DFT results

Ti-Rh compound Ti2Rh in I4/mmm, Lu incorporated on the Ti sublattice (Lu_Ti), substituted fraction x = 1/18 by r2SCAN+SOC (remark: doubtful: it includes the strain energy of another functional's geometry) => substitution energy 1.03 eV
α-PbO2-type GeO2 in Pbcn, Ru incorporated on the Ge sublattice (Ru_Ge), substituted fraction x = 1/8 by r2SCAN+D3(BJ) => calculated energy gap between occupied and unoccupied states 0.475 eV
Zr-Cu-Zn compound ZrCu2Zn10 in P-1 by r2SCAN+SOC => density of states within about 0.4 eV of the Fermi energy 0.267 states/eV per atom
V6RhCo in Pm-3, Ni substituting for Co, 1 in 4 by HSE06 => density of states within about 0.4 eV of the Fermi energy 0.590 states/eV per atom
SiTe in Cmc21, sheet, 3 layers by rVV10 => ionization potential (IP) 4.57 eV
AlB2 (aluminum boride) in P6/mmm by PBEsol => density of states within about 0.4 eV of the Fermi energy 0.138 states/eV per atom
CaMg3F8 (calcium magnesium fluoride) in Immm by r²SCAN => Hill-averaged shear modulus GH 39.06 GPa, Hill-averaged Young's modulus 102.8 GPa, enthalpy of mixing ΔH_mix from the P42/mnm end members MgF2 and CaF2 32.78 meV per atom, Poisson's ratio (Hill) 0.316, aggregate compressional wave velocity VP 6.912 km/s, polycrystalline shear wave velocity 3.585 km/s
Al7N4P3 in Cm, Se incorporated on the P sublattice (Se_P) (site 3 of 3), substituted fraction x = 1/6 by OFR2 (remark: doubtful: it includes the strain energy of another functional's geometry) => substitution energy 0.42 eV
SrNiTeO6 in P312, (11-20) face, 7.5 Å thick film by SCAN+rVV10 (remark: doubtful: it includes the strain energy of another functional's geometry) => surface formation energy 1.64 J m-2
Ir4Ni in I4/m, (100) surface, 8.9 Å film by vdW-DF3-opt2 (remark: doubtful: it includes the strain energy of another functional's geometry) => surface formation energy 3.55 J m-2
PdF4 (palladium fluoride) in Fdd2 by PBEsol => atomic volume 12.8 Å³ per atom; vs experimental value: volume 12.57 Å³/atom (diffraction)
InSbTe3 in P2/m, freestanding sheet, 2 layers thick by r2SCAN+D3(BJ) => work function Φ 5.24 eV
SnGeSTe in Pm, neutral S-on-Te antisite defect (S_Te), vs. pure elements, 32 atoms/cell by r²SCAN (remark: doubtful: it includes the strain energy of another functional's geometry) => formation energy -0.62 eV
Ba3NbTi2O9 (barium niobium titanium oxide) in P-3m1, neutral O-site vacancy (V_O) (next to 1 Nb and 1 Ti), 30 atoms per supercell by r²SCAN => density of states within about 0.4 eV of the Fermi energy 0.297 states/eV per atom
Cd4Zn4Se7Te in P3m1, neutral Se-site vacancy (V_Se) (site 6 of 7), vs. pure elements, 48 atoms/cell by GAM (remark: doubtful: it includes the strain energy of another functional's geometry) => formation energy 2.70 eV
Cs2RhBr5 (cesium rhodium bromide) in P4/mmm by r²SCAN => calculated bandgap energy 0.00 eV
Ca3Pt2Ge3 (calcium platinum germanide) in P21/m, neutral Ge-site vacancy (V_Ge) (9-fold site), vs. pure elements, 32 atoms/cell by PBEsol => formation energy 1.95 eV
Pt-Au compound PtAu3 in P-6m2, (11-20) face, 4.2 Å thick film by HISS (remark: doubtful) => density of states within about 0.2 eV of the Fermi energy 0.416 states/eV per atom
Ag-Cu-In compound Ag2Cu2In in R-3m, (11-20) face, 10.1 Å thick film by r2SCAN+D4 => density of states within about 0.2 eV of the Fermi energy 0.365 states/eV per atom
zinc-blende ZnS in F-43m, Co incorporated on the Zn sublattice (Co_Zn), x_Co = 25% by MGGAC => cell spin magnetic moment 2.997 Bohr magnetons, largest single-site spin moment (m_max) 2.589 Bohr magnetons
Sb4As2TeSe3 in Cm by rev-vdW-DF2 => density of states within about 0.4 eV of the Fermi energy 0.177 states/eV per atom, enthalpy of mixing ΔH_mix from the C2/m end members Sb2AsTe2 and Sb2AsSe2 10.27 meV per atom
Rh-Co-Ru-Ni compound Rh2CoRu5Ni4 in Cm by HSE06 => net magnetization 0.92 μB/atom
SeS in P212121, P incorporated on the S sublattice (P_S) (site 2 of 2), substituted fraction x = 1/16 by MACE-MPA-0 (machine-learned potential) (remark: doubtful: it includes the strain energy of another functional's geometry) => substitution energy 0.31 eV
Ru-Co compound RuCo5 in P-3m1, Ir incorporated on the Co sublattice (Ir_Co) (site 4 of 5), x_Ir = 10% by MS-B86bl => density of states within about 0.4 eV of the Fermi energy 0.962 states/eV per atom, spin polarisation near the Fermi level -37.78 %, cell spin magnetic moment 15.74 Bohr magnetons, largest single-site spin moment (m_max) 1.867 Bohr magnetons